First-principles data

Al3NO3 (R-3m) by DFT-PBEsol → calculated E_g^dir 4.074 eV
AlN, -0.8% strain applied along the [0001] axis by DFT-HSE06 → calculated E_g^dir 5.353 eV; vs experiment: unstrained AlN (wurtzite, P63mc): band gap = 5.9 eV (300 K)
Sr5Cl2Br8 (P4/n, tetragonal) by HSE06@PBE → calculated E_g^dir 5.844 eV
Li2AgCl3 (Immm, orthorhombic) by PW91 → calculated E_g^dir 3.640 eV
zincblende InN, uniaxial ε_[110] = +3%, ε_⊥ = 0 by DFT-HSE06 → calculated E_g^dir 0.354 eV; vs experiment: unstrained InN (zincblende, F-43m): band gap = 0.61 eV (direct)
RbAu2Br3 (Cmcm, orthorhombic) by HSE06@PBE → calculated E_g^dir 2.326 eV
pyrochlore La2Zr2O7 by DFT-PBE → calculated E_g^dir 4.000 eV
zinc-blende ZnSe (F-43m) by HSE06@PBE → calculated E_g^dir 2.131 eV; vs experiment: band gap = 2.58 eV (298 K)
W2Mo2S3Se5 (P3m1, trigonal) by vdW-DF-cx → calculated E_g^dir 1.254 eV
Al2GaP2As (P3m1), +2% uniaxial strain along [11-20] by HSE06@PBE → calculated E_g^dir 2.162 eV
SnO2 (P3221) by HSE06@PBE → calculated E_g^dir 3.283 eV; vs experiment: SnO2 (P42/mnm): band gap = 3.47 eV (298 K)
SrCaO2 (R-3m, rhombohedral), external pressure of 6 GPa by DFT-r2SCAN → calculated E_g^dir 4.064 eV
InGaSTe (Pm, monoclinic), +2.4% biaxial (001) strain at constant perpendicular cell length by HSE06@PBE → calculated E_g^dir 1.367 eV
Ca3AsPO8 (R3m, rhombohedral), +1% strain applied along the [11-20] axis by HSE06@PBE → calculated E_g^dir 6.394 eV
Al3GaN4 (Pm-3m, cubic), +0.75% biaxial strain parallel to (001) by GW (G0W0 from PBEsol) → calculated E_g^dir 3.415 eV; vs experiment: Al3GaN4 (alloy, P63mc): band gap = 5.2 eV (film, doped, 295 K, photoluminescence)
LuNbO4 (P-4m2, tetragonal) by DFT-PBE → calculated E_g^dir 1.953 eV
Zn3SeTe2 (I-4m2, tetragonal), +2.4% strain applied along the [001] axis by rev-vdW-DF2 → calculated E_g^dir 0.907 eV
S (P3221, trigonal), external pressure of 1 GPa by DFT-HSE06 → calculated E_g^dir 3.012 eV
In3GaSe3S (P3m1, trigonal), +1.6% biaxial strain parallel to (0001) by DFT-PBE (remark: doubtful: the gap is so narrow that the bands may be crossed or inverted) → calculated E_g^dir 0.117 eV
ZnO, external pressure of 10 GPa by DFT-PBE → calculated E_g^dir 0.817 eV; vs experiment: ZnO (P63mc) at ambient pressure: band gap = 3.37 eV (300 K)
alpha-Ge3N4, -2.4% biaxial (0001) strain at constant perpendicular cell length by DFT-PBE → calculated E_g^dir 2.609 eV
wurtzite GaP (P63mc), -2.4% uniaxial strain along [0001], other dimensions held by DFT-r2SCAN → calculated E_g^dir 1.565 eV; vs experiment: GaP (P63mc): band gap = 2.19 eV (nanostructure, film, 10 K, photoluminescence excitation)
Mg2Zn3O5 (Cm, monoclinic), -1% biaxial strain parallel to (001) by SCAN → calculated E_g^dir 2.021 eV; vs experiment: Zn0.6Mg0.4O (alloy, wurtzite, P63mc): optical gap = 4.35 eV (film, 298 K, direct-gap plot, excitonic edge, barrier layer, optical transmittance)
LiBS2 (R3m, rhombohedral), external pressure of 6 GPa by PW91 → calculated E_g^dir 1.422 eV